r2SCAN+U gives barium vanadium oxide (BaV$_{4}$O$_{9}$) [P4/n] a largest atomic magnetic moment of 0.70 Bohr magnetons, a μ_0M_s of 0.00 T and a lowest energy among non-FM spin configurations, referenced to FM of -2 meV per magnetic atom. r2SCAN+rVV10 predicts that intermetallic Co$_{4}$Ni$_{3}$ [R3] has a largest atomic magnetic moment of 2.01 Bohr magnetons, a μ_0M_s of 1.49 T, a magnitude of the spin polarisation P at the Fermi energy of 64 % and a lowest energy among non-FM spin configurations, referenced to FM of 189 meV per magnetic atom. DFT-r2SCAN gives TiNiSi-type NiMnGe (remark: the magnetic order is undecided) a largest atomic magnetic moment of 3.54 Bohr magnetons, a μ_0M_s of 0.98 T, a magnitude of the spin polarisation P at the Fermi energy of 3 % and a lowest energy among non-FM spin configurations, referenced to FM of 4 meV per magnetic atom. DFT-r2SCAN predicts that iron boride (Fe$_{5}$B$_{2}$) [Cmmm] has a largest atomic magnetic moment of 2.83 Bohr magnetons, a μ_0M_s of 2.09 T, a magnitude of the spin polarisation P at the Fermi energy of 10 % and a lowest energy among non-FM spin configurations, referenced to FM of 33 meV per magnetic atom. DFT-r2SCAN gives intermetallic Fe$_{13}$Ir$_{3}$ [P4/mmm] a largest atomic magnetic moment of 2.99 Bohr magnetons, a μ_0M_s of 2.27 T, a magnitude of the spin polarisation P at the Fermi energy of 19 % and a lowest energy among non-FM spin configurations, referenced to FM of 111 meV per magnetic atom. r2SCAN+U predicts that silver copper manganese oxide (Ag$_{2}$CuMnO$_{4}$) [C2/m] (remark: the magnetic order is undecided) has a largest atomic magnetic moment of 2.70 Bohr magnetons, a μ_0M_s of 0.00 T and a lowest energy among non-FM spin configurations, referenced to FM of -43 meV per magnetic atom. r2SCAN+U predicts that magnesium cobalt oxide (MgCoO$_{2}$) [P2$_{1}$/m] has a largest atomic magnetic moment of 2.61 Bohr magnetons, a μ_0M_s of 0.00 T and a lowest energy among non-FM spin configurations, referenced to FM of -26 meV per magnetic atom. As measured, Fe3Si (Fm-3m) has an ordered moment of 1.2 μB (for Fe) and a saturation magnetisation of 1.24 T. DFT-r2SCAN predicts that triiron silicide (Fe$_{3}$Si) [Fm$\bar{3}$m] has a largest atomic magnetic moment of 2.65 Bohr magnetons, a μ_0M_s of 1.72 T, a magnitude of the spin polarisation P at the Fermi energy of 40 % and a lowest energy among non-FM spin configurations, referenced to FM of 80 meV per magnetic atom.